Task: estimate the rev-vdW-DF2 result for orthorhombic WTe<sub>2</sub> ((001) in-plane biaxial strain of -1.2%).
Answer: calculated energy band gap 0.00 eV
In experiments on WTe2 (1T' monolayer, Pmn21), the band gap is 0.06 eV (monolayer, film, doped, ARPES).

Q: What does PBEsol give for In<sub>6</sub>WO<sub>12</sub> in R-3 (+1.5% equibiaxial strain in (0001), other strain components zero)?
A: The average nearest-neighbor distance is 2.038 Å, the minimum first-shell distance around W is 1.939 Å and the longest W bond length in the first coordination shell is 1.939 Å.

Q: What does LDA give for rock-salt VO in Fm-3m (remark: not the ground state; doubtful)?
A: The DOS near E<sub>F</sub> (about ±0.2 eV) is 1.105 states/eV per atom and the average v<sub>F</sub> is 4.655 10⁵ m/s.

Q: What does PBE+D3(BJ) give for NaAlSi in P4/nmm ((110) in-plane biaxial strain of +1%)?
A: The volume per atom is 20.2 Å³ per atom.
As measured, unstrained NaAlSi (P4/nmm) has a volume of 21.03 Å³/atom (diffraction).

Task: estimate the PET-OMat-S (machine-learned potential) result for ScBiAl<sub>2</sub>O<sub>6</sub> in P-3m1.
Answer: compression modulus 173 GPa

Task: estimate the LDA result for Sn3N4 in I-43d (remark: doubtful: it includes the strain energy of another functional's geometry).
Answer: E<sub>f</sub> 0.06 eV/atom

Task: estimate the rev-vdW-DF2 result for Ge<sub>2</sub>SSe in P2<sub>1</sub>/m.
Answer: volume per atom 22.2 Å³ per atom

Q: What does PBEsol give for NaAgO in F-43m ((001) in-plane biaxial strain of +2%)?
A: The strain energy per atom is 4.918 meV per atom and the mean in-plane stress σ<sub>∥</sub> (positive = tensile) is 2.825 GPa.

Task: estimate the SCAN result for AgCoO<sub>2</sub> in P4/mmm (under 4 GPa) (remark: not the ground state).
Answer: magnetic moment per atom 0.76 μ_B/atom

Task: estimate the rigid-ion Morse (force field) result for MgZn4O5 in R-3m (-0.5% biaxial strain in the (0001) plane).
Answer: volume per atom 9.1 Å³ per atom

Q: What does r²SCAN give for CdHgCa2S4 in P3m1?
A: The compression modulus is 48 GPa.

Q: What does r²SCAN give for rock-salt ScN in Fm-3m?
A: The volume per atom is 11.4 Å³ per atom.
In experiments on it, the volume is 11.39 Å³/atom (diffraction).

Q: What does PBE+D3(BJ) give for GeSi<sub>3</sub>C<sub>3</sub>Sn in P3m1?
A: The E<sub>f</sub> is 0.29 eV/atom.

Q: What does PBE give for InAl in R-3m?
A: The DOS near E<sub>F</sub> (about ±0.2 eV) is 0.454 states/eV per atom and the average v<sub>F</sub> is 13.38 10⁵ m/s.

Task: estimate the PBE result for HfZrNb2O8 in C222.
Answer: volume per atom 13.9 Å³ per atom

Q: What does PBE give for CoAg<sub>2</sub>Cu<sub>5</sub> in P3m1 (uniaxially strained by -2.25% along [1-100])?
A: The mean ε<sub>trans</sub> is 0.816 %.

Task: estimate the PW91 result for Ba2LuNbO6 in Fm-3m.
Answer: volume per atom 14.8 Å³ per atom

Q: What does PBE give for Ga<sub>2</sub>NP in P3m1 ((0001) in-plane biaxial strain of -2%)?
A: The unit cell dimension a is 3.484 Å, the lattice constant c is 5.955 Å, the density ρ is 4.894 g cm⁻³, the average nearest-neighbor distance is 2.075 Å, the minimum first-shell distance around N is 1.976 Å and the longest N bond length in the first coordination shell is 2.090 Å.

Q: What does WC give for simple cubic Bi?
A: The DOS near E<sub>F</sub> (about ±0.2 eV) is 0.536 states/eV per atom and the average v<sub>F</sub> is 17.13 10⁵ m/s.

Q: What does LDA give for B3 AlAs?
A: The compression modulus is 75 GPa.
Experimentally, AlAs (F-43m) has a bulk modulus of 77 GPa (zincblende).

Q: What does rVV10 give for ZnWO<sub>4</sub> in I4<sub>1</sub>/a?
A: The total energy with respect to the P2/c structure is 114.9 meV per atom.

Task: estimate the PBE result for AgScSe<sub>2</sub> in I4<sub>1</sub>/amd (uniaxially strained by +2% along [110]).
Answer: volume per atom 22.7 Å³ per atom

Task: estimate the PBE result for Mg<sub>2</sub>Zn<sub>3</sub>Te<sub>5</sub> in R3m.
Answer: density ρ 4.655 g cm⁻³, average nearest-neighbor distance 2.705 Å, unit cell dimension a 4.452 Å, lattice constant c 55.05 Å and mean distance between the tellurium site and the 4 closest atoms 2.736 Å

Task: estimate the PBEsol result for BC<sub>2</sub>As in Pmm2 ((100) in-plane biaxial strain of +2%) (remark: without LO-TO splitting).
Answer: highest Γ-point phonon frequency 909 cm⁻¹

Task: estimate the r²SCAN result for Hf4Sn2SiGeO16 in P-4m2.
Answer: calculated minimum vertical band gap 4.013 eV

Q: What does PBE give for MgCu<sub>2</sub>TiO<sub>4</sub> in C2/m ((100) in-plane biaxial strain of +1%)?
A: The CBM effective mass is 0.88 m_0.

Q: What does r²SCAN give for MoSeTe in P6<sub>3</sub>mc (remark: doubtful: it includes the strain energy of another functional's geometry)?
A: The E<sub>f</sub> is -0.50 eV/atom.

Task: estimate the PBE+D3(BJ) result for AgSe<sub>3</sub> in P4/mmm (remark: doubtful).
Answer: average nearest-neighbor distance 2.611 Å

Task: estimate the PBE result for the aluminum indium gallium oxide AlInGa2O6 in Cm, no. 8.
Answer: calculated energy band gap 1.89 eV

Task: estimate the HSE06@PBE result for Zn<sub>2</sub>SSe in P-4m2 ((001) in-plane biaxial strain of +2.25%).
Answer: calculated minimum vertical band gap 2.557 eV

Task: estimate the r2SCAN+D4 result for AlBNSb in Pmm2 (at 1.5 GPa).
Answer: DOS near E<sub>F</sub> (about ±0.2 eV) 0.219 states/eV per atom

Task: estimate the HSE06 result for a sheet of SnSe2.
Answer: EA 5.19 eV